Formula  Space group  System  expt.  Functional  Remark  Result
spinel cadmium aluminum sulfide  -  -  CdAl2S4 (I-4): highest zone-centre phonon = 447 cm⁻¹ (at room temperature, by Raman scattering, on a single crystal)  PBEsol  without LO-TO splitting  maximum zone-center phonon frequency (no LO-TO splitting) 432 cm-1
Hf3Si3N8  R-3m, rhombohedral  -  -  PBE  doubtful  ΔHf -1.0 eV/atom
LaTiAl2O6  Imm2, orthorhombic  lattice fixed to that of LaYAl2O6  -  r2SCAN  -  mean NN distance 1.965 angstrom; mean distance d_avg of the 5 nearest atoms from the Ti site 2.142 angstrom
CsNO  Amm2, orthorhombic  -  -  r2SCAN  -  lowest optical phonon frequency at Γ (imaginary shown as negative) 104.8 cm-1
In2MoO6  P42/mnm, tetragonal  -  -  PBE  -  direction-averaged hole mass mh (harmonic mean) 2.078 m_0; polycrystalline shear modulus in the Voigt-Reuss-Hill approximation 66.53 GPa; Young's modulus (Voigt–Reuss–Hill average) 175.5 GPa; C11 199.2 GPa; C12 142.5 GPa
ordered Ge0.25Si0.75C  P3m1, trigonal  ε_[0001] = -1.5%, uniaxial  -  WC  -  CBM effective mass 0.35 m_0
KTlCr2F6  Fm-3m, cubic  +1% biaxial strain parallel to (001)  -  PBEsol  -  ρ 5.312 g cm⁻³; mean NN distance 2.243 angstrom; minimum first-shell coordination distance d_min of K 2.933 angstrom; maximum distance from K to its first-shell neighbors 2.963 angstrom; strain perpendicular to the (001) plane -0.857 %
Cu2InAlO4  R-3m  +1% uniaxial strain along [0001]  -  PBEsol  -  theoretical minimum direct band gap 1.294 eV
cadmium metastannate  Cm, monoclinic  -  CdSnO3 (perovskite type, Pnma): density = 7.615 g/cm³ (X-ray cell volume)  PBE  -  a 14.34 angstrom; cell parameter along the b axis 3.263 angstrom; lattice constant c 5.608 angstrom; ρ 7.066 g cm⁻³; mean NN distance 2.110 angstrom; conventional unit-cell parameter β 90.72 °
NaBiZr2O6  P4mm, tetragonal  -  -  MACE-MPA-0+D3(BJ) (machine-learned potential)  -  ΔHf -2.7 eV/atom
ordered Sn0.5Si0.5O2  F-43m, cubic  -  -  SevenNet-l3i5 (machine-learned potential)  -  lowest optical phonon frequency at Γ (imaginary shown as negative) -116.1 cm-1
Ge3As4  P63/m, hexagonal  -  -  PBE  -  D(E) averaged from about 0.4 eV below to about 0.4 eV above EF 0.290 states/eV per atom
ordered Ta0.5Nb0.5Ru  P4/mmm, tetragonal  -  -  PBEsol  -  ΔHf -0.2 eV/atom
In3Ga2N3As2  Imm2, orthorhombic  -  -  PBE  -  D(E) averaged from about 0.2 eV below to about 0.2 eV above EF 0.123 states/eV per atom
InSbSeTe2  -  two-dimensional crystal, biaxial strain ε∥ = +6%  -  r2SCAN  without LO-TO splitting  maximum zone-center phonon frequency (no LO-TO splitting) 153 cm-1
ordered Cd0.5Zn0.5Se  P3m1, trigonal  -  -  PET-OMat-S (machine-learned potential)  -  cell volume per atom 27 A^3/atom
ordered K0.5Na0.5ZnF3  Fm-3m, cubic  -  -  LDA  -  theoretical minimum direct band gap 3.272 eV
AgLiSb2F12  R-3m  at 10 GPa  -  PET-MAD-S 1.6 (machine-learned potential)  -  cell volume per atom 14 A^3/atom
Al2SeS  P3m1  +4.5% biaxial strain in the (0001) plane, other dimensions held  -  PBE+D3(BJ)  -  direction-averaged hole mass mh (harmonic mean) 0.563 m_0; total energy per atom referenced to zero strain 33.87 meV atom⁻¹; half-trace of the in-plane stress tensor (compression negative) 4.833 GPa
CrFe2Al  Fm-3m, cubic  -  -  PBE  doubtful: the cell isn't fully relaxed  ΔHf -0.1 eV/atom
C5Si  P3m1, trigonal  -  -  PBEsol  without LO-TO splitting  maximum zone-center phonon frequency (no LO-TO splitting) 1232 cm-1
In5N2P3  Cm  -  -  BLYP  -  D(E) averaged from about 0.2 eV below to about 0.2 eV above EF 0.091 states/eV per atom
SnSrTi2O6  P4/mmm, tetragonal  -  -  r2SCAN  doubtful: it includes the strain energy of another functional's geometry  ΔHf -2.9 eV/atom
ordered SrZr0.5Ti0.5O3  P4/mmm, tetragonal  at 5 gigapascals  -  CHGNet 0.3.0 (machine-learned potential)  -  cell volume per atom 13 A^3/atom
GaAl2Sb3  P3m1, trigonal  -  -  PET-MAD-S 1.6 (machine-learned potential)  -  cell volume per atom 29 A^3/atom
chromium diselenide  -  two-dimensional crystal  -  HSEsol  -  maximum local spin moment 3.001 Bohr magnetons
rock salt zirconium(III) nitride  -  +2% biaxial strain parallel to (001)  -  r2SCAN  -  D(E) averaged from about 0.2 eV below to about 0.2 eV above EF 0.336 states/eV per atom; average vF 10.01 10⁵ m/s; total energy per atom referenced to zero strain 17.44 meV atom⁻¹; half-trace of the in-plane stress tensor (compression negative) 11.03 GPa
NdGa3  Pm-3m, cubic  -0.8% biaxial strain parallel to (001)  -  WC  -  D(E) averaged from about 0.4 eV below to about 0.4 eV above EF 1.450 states/eV per atom; maximum local spin moment 3.184 Bohr magnetons
monoclinic hafnium(IV) oxide  P21/c, monoclinic  at 9 gigapascals  -  PBEsol  doubtful  direction-averaged hole mass mh (harmonic mean) 1.562 m_0
ZrSSe  R3m, rhombohedral  -  -  PET-OMat-S (machine-learned potential)  -  polycrystalline shear modulus in the Voigt-Reuss-Hill approximation 23.88 GPa; Young's modulus (Voigt–Reuss–Hill average) 59.63 GPa; C11 76.22 GPa; C12 23.58 GPa; C13 19.67 GPa; C33 77.65 GPa
HfZrO4  P21  -0.8% biaxial strain in the (100) plane  -  PBE  doubtful  direction-averaged hole mass mh (harmonic mean) 2.422 m_0
quartz (silicon(IV) oxide)  P3221, trigonal  +1.2% biaxial strain parallel to (10-10)  unstrained SiO2 (P3221): volume = 12.55 Å³/atom (diffraction)  PBE  -  cell volume per atom 14 A^3/atom